DFT results

According to optPBE-vdW, the (010) surface of MgCd2S3 (space group Cmc21) (10.6 Å film) has an ionization potential (IP) of 6.3 eV.

At the PBEsol level, the (100) surface of SrGaAlSe4 (space group P4/nbm) (7.7 Å film) shows an ionization potential (IP) of 6.1 eV.

At the HSE06 level, an AgScTe$_2$(11$\bar{2}$0) slab (space group R3m) (6.3 Å film) shows an ionization potential (IP) of 5.7 eV.

At the PBEsol level, a (100) film of Sr2NiO3Cl (about 8 Å thick, with V for the outermost Ni) shows an ionization potential (IP) of 3.4 eV.

According to r²SCAN, a CrLiCs$_2$Br$_6$(10$\bar{1}$0) slab (space group P$\bar{3}$m1) (19.3 Å film) has an ionization potential (IP) of 5.8 eV.

At the HSE06 level, a TiSrO$_3$(10$\bar{1}$1) slab (space group R$\bar{3}$) (4.4 Å film) shows an ionization potential (IP) of 5.9 eV. Measurements on TiSrO3 (cubic perovskite, Pm-3m) find an ionisation energy of 7.5 eV ((001) face, photoelectron spectroscopy).

At the r²SCAN+rVV10 level, a ZnLi$_2$GeO$_4$(010) slab (space group Pmn2$_1$) (11.0 Å film) shows an ionization potential (IP) of 6.3 eV.

At the HSE06 level, a PdKCsH$_4$(100) slab (space group I$\bar{4}$m2) (9.1 Å film) shows an ionization potential (IP) of 5.2 eV.

According to HSE06, an ordered Ga$_{0.4}$Al$_{0.6}$P(11$\bar{2}$0) slab (space group R3m) (3.9 Å film) has an ionization potential (IP) of 6.4 eV.

According to PBEsol, an AlGaPSb(010) slab (space group Cm) (8.2 Å film) has an ionization potential (IP) of 4.9 eV.

At the r²SCAN level, a MnCuSrSe$_3$(110) slab (space group Cmcm) (3.7 Å film) shows an ionization potential (IP) of 4.9 eV.

At the HSE06 level, a tetragonal scheelite NbLuO$_4$(001) slab (5.4 Å film) shows an ionization potential (IP) of 8.4 eV.

At the HSE06 level, a BaS$_3$(100) slab (space group Aea2) (10.3 Å film) shows an ionization potential (IP) of 4.9 eV.

According to sX-LDA, an ordered CdS$_{0.4}$Se$_{0.6}$(100) slab (space group C2) (18.9 Å film) has an ionization potential (IP) of 6.3 eV.

At the r²SCAN+rVV10 level, a CoSr$_3$C$_3$N$_3$(0001) slab (space group P6$_3$/m) (5.3 Å film) shows an ionization potential (IP) of 2.3 eV.

According to N12, a Zn$_3$Hg$_2$SeTe$_4$(11$\bar{2}$0) slab (space group R3m) (8.7 Å film) has an ionization potential (IP) of 5.0 eV.